Simulation summary

We ran LAK on Pb2Sn4Se3Te3 (space group P2/m) (-3.6% biaxial strain in the (001) plane) and found that its theoretical band gap Eg is 0.00 eV.
When rhombohedral ordered Cd0.5Zn0.5Se0.5Te0.5 (space group R3m) (-1.2% biaxial strain parallel to (10-10)) is calculated with PBE+SOC, the theoretical smallest direct gap is 0.441 eV.
When trigonal InGaNAs (space group P3m1) (+0.5% biaxial strain parallel to (11-20)) is calculated with r²SCAN, the strain perpendicular to the (11-20) plane is -0.369 %.
When M'-type dysprosium tantalate (-2% [010] uniaxial strain) is calculated with PBEsol (remark: not the ground state), the length of lattice vector a is 5.148 angstrom, the b-axis lattice constant is 5.326 angstrom, the c-axis lattice parameter is 5.328 angstrom, the ρ is 9.338 g/cm³, the avg. NN distance rNN is 1.982 angstrom and the smallest first-neighbour distance of tantalum is 1.877 angstrom. Experimentally, DyTaO4 (P2/c) has a = 5.14 Å (on the paper's own axes).
When orthorhombic WMoCo5Ir (space group Amm2) is calculated with BLYP, the net spin moment is 0.23 Bohr magnetons per atom.
When tetragonal CsKMnF4 (space group I4mm) (keeping the RbKMnF4 lattice) is calculated with PBEsol+U, the largest single-site spin moment (m_max) is 4.638 Bohr magnetons.
When tetragonal Pb2MgMoO6 (space group I4/m) is calculated with PBE, the mean atomic volume is 12.9 Å3/atom.
When monoclinic Cs2Fe2Ta4O13 (space group C2/m) is calculated with PBE+U, the largest single-site spin moment (m_max) is 3.750 Bohr magnetons.
When Ti3NiSi4 (space group Pm) (+1.5% uniaxial strain along [010], other dimensions held) is calculated with PBEsol, the density of states within about 0.2 eV of the Fermi energy is 0.485 states/eV per atom.
We ran PET-OMat-S (machine-learned potential) on Ni2In-type Mn2Sn (space group P63/mmc) and found that its mean atomic volume is 16.0 Å3/atom. As measured, it has a volume of 15.48 Å³/atom (diffraction).
When rhombohedral Eu2OTe (space group R-3m) is calculated with MACE-MPA-0 (machine-learned potential), the bulk elastic modulus is 57 GPa.
When trigonal K3ClBr2 (space group P3m1) (P3m1 configuration, 31% heteroatomic pairs) is calculated with PBEsol, the energy per atom referenced to the P-6m2-ordered phase with 38% unlike pairs is 0.689 meV/atom.
We ran r²SCAN+rVV10 on β-tin Ge (space group I41/amd) and found that its density of states within about 0.2 eV of the Fermi energy is 0.362 states/eV per atom and its average electron speed at the Fermi level is 14.15 10⁵ m/s.
When an isolated sheet of molybdenum ditelluride (both in-plane lattice constants changed by +1.2%) is calculated with PBE (remark: without LO-TO splitting), the highest Γ-point phonon frequency is 284 1/cm.
When monoclinic WGeSi2O8 (space group C2/m) is calculated with PET-MAD-S 1.6 (machine-learned potential), the mean atomic volume is 9.1 Å3/atom.
We ran PBEsol on rhombohedral Y2Al3N5 (space group R-3m) and found that its theoretical band gap Eg is 0.54 eV.
When trigonal Al3PAs2 (space group P3m1) (-3% [11-20] uniaxial strain) is calculated with MACE-MPA-0 (machine-learned potential), the mean atomic volume is 22.1 Å3/atom.
We ran PBE+D3(BJ) on monoclinic MgSn2O3 (space group P21/m) and found that its theoretical band gap Eg is 1.26 eV.
When hexagonal MoReS4 (space group P-6m2) is calculated with r²SCAN+rVV10, the mean atomic volume is 18.1 Å3/atom.
When tetragonal IrCuAl2 (space group P4/mmm) (under an applied pressure of 8 GPa) is calculated with PBE, the density of states within about 0.2 eV of the Fermi energy is 0.264 states/eV per atom and the average electron speed at the Fermi level is 7.160 10⁵ m/s.
When rhombohedral InMnBr3 (space group R3m) is calculated with PBEsol (remark: not the ground state), the Hill shear modulus is 12.13 GPa, the isotropic Young's modulus in the Voigt–Reuss–Hill (VRH) scheme is 31.79 GPa, the c11 is 46.67 GPa, the c12 is 21.16 GPa, the c13 is 19.18 GPa and the c33 is 40.59 GPa.
When orthorhombic RbScHf2O6 (space group Amm2) (under an applied pressure of 2.5 GPa) is calculated with PET-OMat-S (machine-learned potential), the mean atomic volume is 13.9 Å3/atom.
When tetragonal ordered Ba0.5Sr0.5ZrO3 (space group P4/mmm) (+1% biaxial strain parallel to (001)) is calculated with PET-OMAD-S (machine-learned potential), the mean atomic volume is 14.6 Å3/atom.
We ran MS2 on orthorhombic Sc2AlN3 (space group Immm) (+1% biaxial strain parallel to (001)) and found that its theoretical smallest direct gap is 2.021 eV.